## As₂STe₂ (P2/m)
rev-vdW-DF2 results
arithmetic mean of the Voigt and Reuss shear moduli: 23.96 GPa
Young's modulus (Voigt–Reuss–Hill average): 59.39 GPa
Poisson's ratio (Voigt–Reuss–Hill average): 0.239
aggregate compressional wave velocity V_P: 3.512 km s⁻¹
polycrystalline transverse sound velocity: 2.056 km s⁻¹
Debye temperature from elastic constants: 230.3 K

## Ba₂SrRhSe₆ (Fm3̄m)
TM results
density of electronic states g(E) within roughly 0.2 eV on either side of the Fermi level: 1.193 states/eV per atom
spin polarisation in the vicinity of the Fermi level: -29.13 %
largest local magnetic moment (spin contribution): 0.361 μB

## In₃TiCu₂O₆ (C2/m)
r²SCAN results
remark: doubtful: the result may have an error that comes from the set-up or the analysis
largest local magnetic moment (spin contribution): 0.534 μB

## Pb₂TaO₄ (I4/mmm)
PBEsol results
volume: 15.0 Å^3/atom

## ScZn₃AlO₆ (R3m), -2.25% isotropic strain within the (112̄0) plane
PBEsol results
volume: 10.9 Å^3/atom

## LaCu₅ (F4̄3m)
r²SCAN+SOC results
volume: 15.2 Å^3/atom

## C6H4F4Br2P2 (P-1), at 1.5 GPa
rVV10 results
calculated direct gap E_g,dir: 2.767 eV

## Ta₂Mo₅ (R3̄m), +1% isotropic strain within the (101̄0) plane
r²SCAN results
perpendicular strain ε_⊥ along the (101̄0) normal: -0.913 %

## W₂CrSe₄Te₂ (P3m1)
HSE03 results
calculated energy band gap: 1.01 eV

## Zn₄Hg₃Se₃Te₄ (R3m), under biaxial strain of +2% in the (0001) plane, other dimensions fixed
SG4 results
total energy per atom referenced to zero strain: 6.794 meV per atom
direction-averaged in-plane stress σ_ip (positive for tension): 1.944 GPa

## MgV₄Co₅ (P4/mmm)
WC results
calculated energy band gap: 0.00 eV

## CuGa2PSe2 (I-4m2)
PBEsol results
remark: without LO-TO splitting
maximum zone-center phonon frequency (no LO-TO splitting): 352 cm^-1

## Cd₇BeS₆Se₂ (P3m1), under biaxial strain of +2% in the (112̄0) plane, other dimensions fixed
HSE06 results
mean nearest-neighbor separation: 2.514 angstrom
minimum first-shell distance around Cd: 2.564 angstrom
longest Cd–neighbour distance in the first coordination sphere: 2.694 angstrom

## antiperovskite Ca3SnO (Pm-3m)
r²SCAN50 results
calculated energy band gap: 2.41 eV

## IrAl8 (I4/mmm), -2.25% biaxial strain in the (110) plane
HSE06 results
calculated energy band gap: 0.00 eV

## Mg₆Co₂Ag (P3̄m1)
MS2 results
density of electronic states g(E) within roughly 0.2 eV on either side of the Fermi level: 0.383 states/eV per atom
spin polarisation in the vicinity of the Fermi level: -22.07 %
largest local magnetic moment (spin contribution): 1.721 μB

## LaCuO3 (R-3c)
LAK results
density of electronic states g(E) within roughly 0.2 eV on either side of the Fermi level: 0.244 states/eV per atom

## InAl₅P₆ (C222), -2.25% isotropic strain within the (001) plane
LDA results
electron band mass: 0.34 m₀

## C₁₄H₁₀Bi₄ (P1̄)
LDA results
calculated energy band gap: 0.00 eV

## C₂H₄N₂S₂ (P2₁/c)
r²SCAN+D3(BJ) results
remark: doubtful
m_h* (harmonic average over directions): 2.699 m₀

## Cu₆CoNi (P6̄m2)
PET-OMat-S (machine-learned potential) results
ΔE_f: 0.05 eV per atom

## A15 V₃Ge
r²SCAN results
volume: 13.3 Å^3/atom
experimental value: volume = 13.65 Å³/atom (diffraction)

## Zr₂SnP (P6₃/mmc)
PET-OMat-S (machine-learned potential) results
volume: 21.2 Å^3/atom

## LiGeBiTe₃ (P3m1)
PBEsol results
ΔE_f: -0.36 eV per atom